Crystal & Symmetry & Case & Theory & Remark & Result & measured \\
\hline
AgCd$_2$GaO$_4$ & Fmm2, orthorhombic & - & MACE-MPA-0 (machine-learned potential) & - & V/N 16 Å³/atom & - \\
MgCu$_2$SiS$_2$TeSe & Cc, monoclinic & - & WC & doubtful: it includes the strain energy of another functional's geometry & formation energy per atom -0.4 eV atom⁻¹ & - \\
Hg$_7$S$_2$Te$_5$ & R3m, rhombohedral & - & BEEF-vdW & - & V/N 35 Å³/atom & - \\
Zr$_4$VMo$_5$Ir$_2$ & Amm2, orthorhombic & sheared by +3.6% between the [100] and [001] axes & r2SCAN & - & density of states within about 0.4 eV of the Fermi energy 0.763 states/eV per atom; ΔE vs. the undeformed cell 4.550 meV per atom; τ 2.307 GPa & - \\
MgCu$_2$F$_{12}$ & P$\bar{4}$m2, tetragonal & at p = 0.5 GPa & r2SCAN+D3(BJ) & - & V/N 12 Å³/atom & - \\
RbKOsO2F4 & Cm & at 16 GPa & HSE06 & - & lattice parameter along the a axis 9.210 Å; lattice parameter b 5.678 Å; unit-cell edge length c 4.290 Å; calculated density 6.259 g/cm³; mean nearest-neighbour distance 2.019 Å; minimum first-shell distance around K 2.579 Å & - \\
Ge$_3$Si$_3$N$_8$ & R3, rhombohedral & +0.75% biaxial strain parallel to (0001) & GW (G0W0@r2SCAN) & - & calculated direct gap E$_g$,dir 4.904 eV & - \\
C$_{28}$H$_{30}$O$_2$S$_2$ & P$\bar{1}$, triclinic & at p = 4 GPa & rVV10 & doubtful: the cell isn't fully relaxed & V/N 8 Å³/atom & C28H30O2S2 (P-1) at ambient pressure: volume = 9.95 Å³/atom (293 K, diffraction) \\
Sn$_2$Cd$_3$Se$_2$Te$_3$ & C2/m, monoclinic & using the Sn$_2$Ge$_3$Se$_2$Te$_3$ cell parameters & r2SCAN & - & mean nearest-neighbour distance 2.917 Å; mean distance d$_{avg}$ of the 6 nearest atoms from the Cd site 2.978 Å & - \\
Cs4CdZnSn2 & C2/m & - & LDA & doubtful: it includes the strain energy of another functional's geometry & formation energy per atom -0.2 eV atom⁻¹ & - \\
Mg$_2$CoPN$_4$ & I$\bar{4}$2m, tetragonal & - & PBEsol & - & calculated density 3.719 g/cm³; mean nearest-neighbour distance 1.796 Å; lattice parameter along the a axis 4.362 Å; unit-cell edge length c 9.130 Å; mean distance d$_{avg}$ of the 4 nearest atoms from the Co site 1.961 Å & - \\
Pd$_2$Au$_2$Sn & P3m1, trigonal & - & MACE-MPA-0 (machine-learned potential) & - & formation energy per atom -0.2 eV atom⁻¹ & - \\
YCuSe$_2$ & C2/m, monoclinic & - & PBEsol & - & lowest q = 0 optical phonon frequency ν$_{opt}$ (minus sign if imaginary) 71.25 1/cm & - \\
LaSeBr & Pnma, orthorhombic & - & MACE-MPA-0 (machine-learned potential) & - & Hill shear modulus 12.86 GPa; VRH Young's modulus 34.78 GPa; Poisson's ratio (Hill) 0.352; longitudinal sound speed in the polycrystalline material 3.086 km s⁻¹; transverse sound velocity v$_t$ of the polycrystalline aggregate 1.475 km s⁻¹; Debye temperature from elastic constants 162.9 K & - \\
TiNi$_6$Ga & P4/mmm, tetragonal & sheared by +5.4% between the [100] and [001] axes & PET-MAD-S 1.6 (machine-learned potential) & - & ΔE vs. the undeformed cell 12.82 meV per atom; τ 6.857 GPa & - \\
La$_2$MnPd$_3$P$_4$ & P$\bar{4}$m2, tetragonal & - & HSE06 & not the ground state; doubtful & Hill shear modulus 46.51 GPa; VRH Young's modulus 122.9 GPa; elastic tensor component C$_{11}$ 181.1 GPa; elastic tensor component C$_{12}$ 83.14 GPa; elastic tensor component C$_{13}$ 84.05 GPa; elastic tensor component C$_{33}$ 168.5 GPa & - \\